Computed values

Compound	Symmetry	System	Theory	Remark	Highest optical phonon frequency at Γ [1/cm]	measured
cubic Al1 Cu1	Pm-3m	-	GGA-PBE	without LO-TO splitting	242	-
orthorhombic ordered Sn0.25Si0.75C	Amm2	-1.6% uniaxial strain parallel to [100]	GFN1-xTB (tight binding)	without LO-TO splitting	816	-
B2AsSb	P3m1	-0.8% biaxial strain in the (0001) plane	PET-OMAD-S (machine-learned potential)	without LO-TO splitting	656	-
cubic CaF2	-	+1% uniaxial strain parallel to [001]	GGA-PBEsol	without LO-TO splitting	321	unstrained CaF2 (fluorite, Fm-3m): highest zone-centre phonon = 323 cm⁻¹ (single crystal, 300 K, Raman spectroscopy)
trigonal B2 N1 P1	P3m1	biaxial ε∥ = +1%, (11-20) plane	LDA	without LO-TO splitting	961	-
orthorhombic O6 Si2 Ti1	C222	P = 6 GPa	MACE-MPA-0 (machine-learned potential)	without LO-TO splitting	1169	-
Cl1 K1	-	-	r²SCAN	without LO-TO splitting	147	highest zone-centre phonon = 145.4 cm⁻¹
NaNO2	Imm2	-1.6% uniaxial strain along [001]	GGA-PBEsol	without LO-TO splitting	1345	unstrained NaNO2 (Imm2): highest zone-centre phonon = 1327 cm⁻¹ (powder, Raman)
BiGe2SbTe5	P3m1	-	rVV10	without LO-TO splitting	156	-
monoclinic ordered Hf0.5Zr0.5V2N3	C2/m	-	PET-OMat-S (machine-learned potential)	without LO-TO splitting	640	-
hexagonal Ge1 Ir3 Pd3 Si2	P-6	-	MACE-MPA-0 (machine-learned potential)	without LO-TO splitting	361	-
tetragonal Cd2 Zn1	I4/mmm	-	PET-OMAD-S (machine-learned potential)	without LO-TO splitting	129	-
rhombohedral Al3 As8 V3	R3	-	PET-OMat-S (machine-learned potential)	without LO-TO splitting	346	-
trigonal ordered Mg0.5Zn0.5S0.25Se0.75	P3m1	under biaxial strain of +1% in the (0001) plane, other dimensions fixed	GGA-PBEsol	without LO-TO splitting	331	-
2H-WSe2	P6_3/mmc	-	PET-MAD-S 1.6+D3(BJ) (machine-learned potential)	without LO-TO splitting	313	highest zone-centre phonon = 310 cm⁻¹ (resonant Raman scattering)
h-BN	P63/mmc	-1% biaxial strain in the (0001) plane	rev-vdW-DF2	without LO-TO splitting	1402	unstrained BN (hexagonal, AA' stacking, P63/mmc): highest zone-centre phonon = 1366 cm⁻¹ (Raman spectroscopy)
zinc-blende CdSe	F-43m	at 2 GPa	r²SCAN	without LO-TO splitting	174	CdSe (zincblende, F-43m) at ambient pressure: zone-centre TO phonon = 169 cm⁻¹ (300 K)
Pb2Zn2S3Se	P3m1	-	PET-OMat-S (machine-learned potential)	without LO-TO splitting	293	-
trigonal K2 Na1 Nb3 Se9	P3m1	-	MACE-MPA-0+D3(BJ) (machine-learned potential)	without LO-TO splitting	279	-
anti-K2NiF4-type Sr4Sb2O	-	-	MACE-MPA-0 (machine-learned potential)	without LO-TO splitting	258	-
orthorhombic Ge1 Nb1 Sc1 Si1	Pmc2_1	-	SevenNet-l3i5 (machine-learned potential)	without LO-TO splitting	371	-
hexagonal Mo1 S1 Se1	P-6m2	biaxial ε∥ = +1.5%, (0001) plane	SevenNet-0+D3(BJ) (machine-learned potential)	without LO-TO splitting	441	Mo1 S1 Se1 (Janus 2H-type monolayer, P3m1): highest zone-centre phonon = 441 cm⁻¹ (monolayer, 298 K, Raman)
tetragonal Fe1 Mn1 Pt6	P4/mmm	-	PET-OMat-S (machine-learned potential)	without LO-TO splitting	200	-
cubic ordered Sn0.125Si0.875	P-43m	biaxial ε∥ = -0.5%, (001) plane	PET-OMAD-S (machine-learned potential)	without LO-TO splitting	480	-
ReGe2	I4/mmm	-	GGA-PBEsol	without LO-TO splitting	258	-
monoclinic ordered In0.4Ga0.6N	C2	-	GGA-PBE	without LO-TO splitting	611	-
TiNbSi2	Pmmm	-1.5% uniaxial strain along [010]	LDA	without LO-TO splitting	410	-
trigonal ordered In0.5Ga0.5Sb	P3m1	-	GGA-PBEsol	without LO-TO splitting	205	-
trigonal B1 In1 N1 Sb1	P3m1	biaxial ε∥ = -1.2%, (0001) plane	r²SCAN	without LO-TO splitting	847	-
Ta2TiMoC2	P3m1	-	PET-OMAD-S (machine-learned potential)	without LO-TO splitting	677	-
hexagonal C1 Ge2 Si1	P-6m2	P = 1 GPa	LDA	without LO-TO splitting	508	-
trigonal C2 Si1 Zr1	P3m1	-	GGA-PBEsol	without LO-TO splitting	823	-